Computed values

- tetragonal InAlP2 (space group I-42d), at the r2SCAN geometry: HISS computed band gap 2.63 eV [expt.: Al0.5In0.5P (alloy, F-43m): smallest direct gap 2.69 eV (film, 5 K)]